DFT results

According to r²SCAN, rhombohedral Zn<sub>7</sub>Pd(O<sub>2</sub>)<sub>8</sub> in R-3 has a bulk modulus of 162 GPa.
At the r2SCAN+rVV10 level, CuGaSnSe4 in I-4 shows a bulk modulus of 43 GPa.
At the r²SCAN level, tetragonal GdMg<sub>2</sub>Sn in P4/mmm shows a bulk modulus of 54 GPa.
At the r²SCAN level, Ti7Re(CO3)16 in P-1 shows a bulk modulus of 39 GPa.
According to r²SCAN, rhombohedral GdY<sub>2</sub>Ni<sub>9</sub> in R-3m has a bulk modulus of 144 GPa.
At the PBEsol level, monoclinic Ca<sub>2</sub>Ge<sub>3</sub>O<sub>8</sub> in C2/m shows a bulk modulus of 141 GPa.
According to r²SCAN, tetragonal TaMo<sub>2</sub>Be<sub>2</sub> in P4/mbm has a bulk modulus of 224 GPa.
According to r2SCAN+rVV10, hexagonal Ca<sub>3</sub>SbBO<sub>3</sub> in P6<sub>3</sub>/mmc has a bulk modulus of 69 GPa.
According to r²SCAN, orthorhombic EuIrIn<sub>2</sub> in Cmcm has a bulk modulus of 76 GPa.
At the r2SCAN+U level, A-site-ordered perovskite NdCu₃Fe₄O₁₂ shows a bulk modulus of 209 GPa.
At the r²SCAN level, tetragonal Tb<sub>5</sub>Pd<sub>2</sub>Bi in I4/mcm shows a bulk modulus of 66 GPa.
According to r2SCAN+rVV10, rhombohedral BiSc<sub>3</sub>Te<sub>2</sub> in R-3m has a bulk modulus of 68 GPa.
According to r²SCAN, Ta2NbC3 in P-3m1 has a bulk modulus of 330 GPa.
At the r2SCAN+rVV10 level, monoclinic UTl<sub>3</sub>F<sub>7</sub> in Cm shows a bulk modulus of 26 GPa.
According to r²SCAN, trigonal CuSi<sub>35</sub>C<sub>36</sub> in P3m1 has a bulk modulus of 224 GPa.
According to r²SCAN, cubic Li<sub>2</sub>AuSn in F-43m has a bulk modulus of 65 GPa.
According to r²SCAN, monoclinic Ag<sub>2</sub>AuBr<sub>6</sub> in P2<sub>1</sub>/c has a bulk modulus of 14 GPa.
According to r2SCAN+rVV10, Sc4SnS2 in Cmcm has a bulk modulus of 92 GPa.
At the r²SCAN level, tetragonal La<sub>4</sub>YSi<sub>2</sub>B<sub>8</sub> in P4/mbm shows a bulk modulus of 109 GPa.
At the r²SCAN level, orthorhombic Y<sub>2</sub>CrSbO<sub>7</sub> in Imma shows a bulk modulus of 193 GPa.
At the r2SCAN+rVV10 level, orthorhombic La<sub>2</sub>Mg<sub>5</sub>Ag<sub>3</sub> in Cmc2<sub>1</sub> shows a bulk modulus of 49 GPa.
At the r²SCAN level, trigonal Mn<sub>2</sub>Co<sub>3</sub>Si in P-3m1 shows a bulk modulus of 226 GPa.
At the r2SCAN+U level, Ruddlesden-Popper Sr<sub>3</sub>Cr<sub>2</sub>O<sub>7</sub> in I4/mmm shows a bulk modulus of 149 GPa.
At the r²SCAN level, tetragonal Ti<sub>4</sub>RuHg in P4/mmm shows a bulk modulus of 134 GPa.
According to PBEsol, cubic mercuric telluride in F-43m has a bulk modulus of 42 GPa. Measurements on it find a bulk modulus of 47.59 GPa.
At the r²SCAN level, triclinic ordered HfGe<sub>0.125</sub>Si<sub>0.875</sub> in P-1 shows a bulk modulus of 156 GPa.
According to r²SCAN, monoclinic LiTi<sub>4</sub>N<sub>5</sub> in C2/m has a bulk modulus of 253 GPa.
At the r2SCAN+rVV10 level, LiNbO3-type LiReO<sub>3</sub> shows a bulk modulus of 156 GPa.
At the r²SCAN level, Ca<sub>2</sub>FeIrO<sub>6</sub> double perovskite shows a bulk modulus of 172 GPa.
According to r²SCAN, rhombohedral FeRh<sub>4</sub>Ge<sub>2</sub> in R-3m has a bulk modulus of 204 GPa.
According to r2SCAN+rVV10, tetragonal Cu<sub>2</sub>HgSiTe<sub>4</sub> in I-4 has a bulk modulus of 56 GPa.
According to r2SCAN+rVV10, L12 scandium trialuminide has a bulk modulus of 95 GPa. In the lab, it shows a bulk modulus of 91.5 GPa (L12 ordered cubic, 298 K).